Simulation summary

At the BEEF-vdW level, TiV2CN2 in P3m1 (remark: doubtful: the cells may be in different spin or electronic states, so their differences needn't come from the stated change) shows an electronic DOS in a window of about ±0.2 eV centered on the Fermi energy of 0.635 states/eV per atom.

According to WC, CdZn4SSe4 in I-4m2 has a computed minimum direct band gap of 1.185 eV.

According to vdW-DF-cx, K2YInO4 in P2/m has a cell volume per atom of 15.2 Å^3/atom.

According to DFT-PBEsol, V2TaSn in Cmcm (-0.75% (001) biaxial strain) has a lowest optical phonon frequency at Γ (imaginary shown as negative) of 88.06 cm^-1.

According to MACE-MPA-0 (machine-learned potential), Mg3HgS4 in P-43m has a cell volume per atom of 24.1 Å^3/atom.

At the DFT (LDA) level, K2CdBr2Cl2 in C2/m (-0.75% (001) biaxial strain) shows a computed band gap Eg of 2.94 eV.

At the DFT-PBEsol level, Mg3Rh2Ir in Cmmm (remark: without LO-TO splitting) shows a highest-frequency Γ mode without LO–TO splitting of 331 cm^-1.

According to WC, TaRh in Pmma has a cell volume per atom of 15.6 Å^3/atom.

At the DFT-PBEsol level, SnSi5C6 in P-4m2 (remark: doubtful) shows a harmonic average of the effective mass of holes over crystal directions of 0.571 m_e.

At the PET-OMat-S (machine-learned potential) level, LaPtSn2Si in I4mm shows an E_f of -0.69 eV atom⁻¹.

According to SCAN, CaPbTe2 in Cmmm has a cell volume per atom of 33.5 Å^3/atom.

At the DFT-r2SCAN level, stannite-type Cu2ZnGeSe4 (-1.2% [100] uniaxial strain) (remark: doubtful: the gap is so narrow that the bands may be crossed or inverted) shows a computed minimum direct band gap of 0.078 eV. As measured, unstrained Cu2ZnGeSe4 (I-4) has a band gap of 1.38 eV (powder, diffuse reflectance).

According to DFT-PBEsol, InAl3As2Sb2 in R3m (+3% (0001) biaxial strain) has a lowest optical phonon frequency at Γ (imaginary shown as negative) of 39.39 cm^-1.

At the DFT-HSE06 level, Al3Ga3P4As2 in P3m1 shows a computed minimum direct band gap of 2.248 eV.

At the DFT-PBEsol level, Cs2RbRhCl6 in Fm-3m (+4.5% [110]/[001] shear strain) shows a lowest optical phonon frequency at Γ (imaginary shown as negative) of -27.35 cm^-1, a mean clamped-ion dielectric constant of 3.173 and a direction-averaged n(0) of 1.781.

According to vdW-DF2, CsH2N in Cm (-1% (100) biaxial strain) has a cell volume per atom of 19.6 Å^3/atom.